Calculated properties

Formula, Space group, Case, Theory, Remark, Result, observed
GaAlP2, R3m, -, GFN1-xTB (tight binding), -, volume per atom 22 A^3/atom, -
Ti4MoN5, R-3m, -1.5% uniaxial strain along [0001], GGA-PBEsol, -, DOS within ~0.2 eV of EF 0.425 states/eV per atom; E_strained − E_unstrained 2.497 meV per atom; uniaxial stress (tension positive) -5.471 GPa, -
Ge2CO6, C2, "+1.6% biaxial strain parallel to (001), zero out-of-plane strain", SevenNet-l3i5+D3(BJ) (machine-learned potential), -, E_strained − E_unstrained 2.721 meV per atom; mean in-plane stress (negative in compression) 2.329 GPa, -
LiCu3, I4/mmm, under biaxial strain of -0.5% in the (110) plane, PET-MAD-S 1.6 (machine-learned potential), -, volume per atom 11 A^3/atom, -
Hf2ZrO6, Immm, -, GGA-PBE, doubtful: it includes the strain energy of another functional's geometry, formation energy -3.4 eV per atom, -
Zr2VPd3Si3, Amm2, -, GGA-PBE, -, magnetic moment 0.1 μB/atom, -
InGaO3, R-3, -, WC, -, hole effective mass (harmonic mean over directions) 1.734 m_0, -
GaNbO4, P2_1/c, at the lattice parameters of AlNbO4, r²SCAN, -, hole effective mass (harmonic mean over directions) 1.892 m_0, -
Sb, Pm-3m, -, WC, doubtful, DOS within ~0.2 eV of EF 0.510 states/eV per atom, -
inverse spinel Zn2SnO4, Imma, -, LDA, -, volume per atom 11 A^3/atom, -
Ga2Si2O7, C2/c, at the lattice parameters of Al2Si2O7, HSE06@PBE, -, computed E_gap 6.3 eV, -
SnPb3SSe2Te, Fmmm, -, GGA-PBE, doubtful: it includes the strain energy of another functional's geometry, energy relative to the Pmmm ordering 5.599 meV per atom, -
ordered Sn0.5Si0.125Ge0.375, Cm, -, optB88-vdW, -, volume per atom 30 A^3/atom, -
YSc2In2N5, Imm2, -, GGA-PBEsol, -, arithmetic mean of the Voigt and Reuss shear moduli 112.2 GPa; aggregate Young's modulus Y (VRH) 280.7 GPa; Hill-averaged Poisson ratio 0.250; aggregate compressional wave velocity VP 7.238 km s⁻¹; aggregate shear-wave velocity VS 4.177 km s⁻¹, -
ordered MgCl1.5Br0.5, P-6m2, -, GGA-PBE, -, formation energy -1.6 eV per atom, -
eta2-AlCu, C2/m, -, GGA-PBE, -, volumetric mass density 5.293 g/cm3; mean nearest-neighbour (NN) spacing 2.477 angstrom; lattice parameter a 12.12 angstrom; b-axis length 4.107 angstrom; lattice parameter c 6.939 angstrom; cell angle beta (conventional cell) 124.7 degrees, density = 5.31 g/cm³ (η)
cubic perovskite CsGeI3, -, -, GGA-PBEsol, -, volume per atom 40 A^3/atom, "CsGeI3 (R3m): volume = 42.79 Å³/atom (293 K, diffraction)"
MnNiAs2, P-3m1, -, GGA-PBE, not the ground state, DOS within ~0.2 eV of EF 0.582 states/eV per atom; Fermi velocity averaged over the Fermi surface 4.757 10⁵ m/s; spin polarization near the Fermi level -22.54 %; highest spin magnetic moment among all atomic sites 2.558 μ_B, -
LiTi3Se6, P-3m1, at the lattice parameters of LiTi3S6, PBE+D3(BJ), -, mean nearest-neighbour (NN) spacing 2.475 angstrom; average first-shell bond length around the Se site 2.485 angstrom, -
In2PAs, P-4m2, -, HSEsol, -, computed E_gap 0.6 eV, -
Ge3Si3N8, Imm2, +0.75% biaxial strain in the (100) plane, r²SCAN, -, hole effective mass (harmonic mean over directions) 0.763 m_0; E_strained − E_unstrained 1.956 meV per atom; mean in-plane stress (negative in compression) 5.074 GPa, -
layered perovskite LiLaNb2O7, I-4m2, -, GGA-PBEsol, -, "computed direct gap Eg,dir 1.830 eV", -
ordered Ge0.25Si0.75O2, P2/m, under biaxial strain of -2% in the (010) plane, GGA-PBEsol, -, lattice parameter a 4.163 angstrom; b-axis length 2.762 angstrom; lattice parameter c 8.350 angstrom; volumetric mass density 4.927 g/cm3; mean nearest-neighbour (NN) spacing 1.774 angstrom; d_min(Ge–first shell) 1.841 angstrom, -
Ba3CaP2O, P4/mmm, -, GGA-PBE, -, DOS within ~0.2 eV of EF 0.219 states/eV per atom, -
ThCr2Si2-type BaRu2As2, -, under biaxial strain of -1.5% in the (001) plane, GGA-PBE, -, strain along the (001) plane normal 2.008 %, -
ordered TiSi0.5Ge0.5, Pmmm, -3% strain applied along the [001] axis, GGA-PBEsol, -, volume per atom 15 A^3/atom, -
AlB3N4, P-6m2, under 8 GPa pressure, SevenNet-l3i5+D3(BJ) (machine-learned potential), -, volume per atom 9 A^3/atom, -
tiemannite (HgSe), -, under biaxial strain of +1.5% in the (001) plane, MACE-MPA-0 (machine-learned potential), -, lowest optical phonon frequency at Γ (imaginary shown as negative) 98.29 cm⁻¹, -
CoAl3, Pm-3m, -1.5% uniaxial strain along [111], CHGNet 0.3.0 (machine-learned potential), -, volume per atom 14 A^3/atom, -
Hg2Bi, Fd-3m, -, GGA-PBE, without LO-TO splitting, highest-frequency Γ mode without LO–TO splitting 125 cm⁻¹, -
Cs3ZnBr5, I4/mcm, under biaxial strain of -1.5% in the (001) plane, r²SCAN, doubtful, hole effective mass (harmonic mean over directions) 2.104 m_0, -
Sn2STe, Pmmn, -, GGA-PBEsol, -, volume per atom 27 A^3/atom, -